First-principles data

PBE run on (100)-oriented BaAu surface [Pnma] finished: surface energy σ = 0.52 J m-2
r2SCAN run on Cr5Ge3 [I4/mcm], spin-unpolarized finished: crystal density = 7.98 g/cm³, cohesive energy E_c = 3.42 eV per atom, density of states at the Fermi energy = 0.872 per eV per atom
r2SCAN+rVV10 run on B2 rubidium hydride finished: formation energy = -0.26 eV per atom; vs observed: RbH (Fm-3m): formation enthalpy = -52.3 kJ/mol (powder, tabulated standard enthalpy of formation)
r2SCAN run on LaInSi [Imma], (001) surface finished: surface energy σ = 0.92 J m-2